Simulation summary

rock-salt YN (Fm-3m), (001) surface, 12.3 Å film by LDA -> E_vac − E_VBM 3.56 eV
(100)-oriented tetragonal In₂AlAs₃ surface (I4̄m2), 4.3 Å thin film by HSE06@PBE -> E_vac − E_VBM 5.56 eV
monoclinic Sn₂S₃Se (Cm), 2D form, N = 2 layers by r2SCAN+D3(BJ) (remark: doubtful) -> E_vac − E_VBM 6.46 eV
(112̄0)-oriented rhombohedral CdHgSSe surface (R3m), 4.2 Å thin film by PBEsol -> E_vac − E_VBM 5.62 eV
(112̄0)-oriented wurtzite cadmium selenide surface, 6.4 Å thin film by HSE06@PBE -> E_vac − E_VBM 6.39 eV [lab value: CdSe (wurtzite, P63mc): ionisation energy 6.62 eV (photothreshold)]
4H-gallium selenide, 2D form, N = 2 layers by r2SCAN+D4 -> E_vac − E_VBM 5.74 eV [lab value: GaSe (P-6m2): ionisation energy 5.4 eV (ultraviolet photoemission in ultrahigh vacuum)]
(112̄0)-oriented trigonal Zn₂STe surface (P3m1), 4.0 Å thin film by PBEsol -> E_vac − E_VBM 5.88 eV
(100)-oriented tetragonal SnSiO₄ surface (P4̄2₁m), 4.5 Å thin film by PBE -> E_vac − E_VBM 7.91 eV
(112̄0)-oriented trigonal BeZnSe₂ surface (P3m1), 7.7 Å thin film by RPBE -> E_vac − E_VBM 5.84 eV
(110)-oriented tetragonal KNaH₂ surface (P4/mmm), 7.7 Å thin film by PBEsol -> E_vac − E_VBM 3.69 eV
(100)-oriented tetragonal Cd₂ZnTe₃ surface (I4̄m2), 4.6 Å thin film by PBE -> E_vac − E_VBM 5.35 eV
(001)-oriented monoclinic magnesium metasilicate surface (C2/m), 5.6 Å thin film by PBE -> E_vac − E_VBM 6.40 eV
silica, film with its surfaces parallel to the (0001) planes, ~7 Å thick, outermost O replaced by S by LDA -> E_vac − E_VBM 7.27 eV
(101̄0)-oriented InGaO₃ II surface, 8.6 Å thin film by LDA -> E_vac − E_VBM 6.42 eV
(100)-oriented tetragonal In₂SbAs surface (P4̄m2), 11.4 Å thin film by optB88-vdW -> E_vac − E_VBM 4.65 eV
(010)-oriented monoclinic Al₄P₂AsSb surface (Cm), 10.1 Å thin film by PBE+D4 -> E_vac − E_VBM 5.32 eV
HfSSe, sheet by PBE -> E_vac − E_VBM 5.94 eV
(010)-oriented monoclinic GeSiO₄ surface (Pc), 14.1 Å thin film by PBE0@PBE -> E_vac − E_VBM 9.79 eV
rhombohedral antimony telluride (R3̄m), 2D form, N = 3 layers by PBEsol+D3(BJ) -> E_vac − E_VBM 4.45 eV
(100)-oriented orthorhombic SnSi₃ surface (Pmma), hydrogen-terminated film, 5.9 Å thick by r²SCAN -> E_vac − E_VBM 4.93 eV
Pb₄Te₃Se, 2D form by r²SCAN -> E_vac − E_VBM 4.56 eV
rhombohedral B₂CSe (R3m), 2D form, N = 2 layers by LDA (remark: doubtful) -> E_vac − E_VBM 4.39 eV
In2Al3P4As (R3m), (11-20) surface, 6.0 Å film by r²SCAN -> E_vac − E_VBM 5.68 eV
1T-HfS2 (P-3m1), sheet, 2 layers by LAK -> E_vac − E_VBM 6.81 eV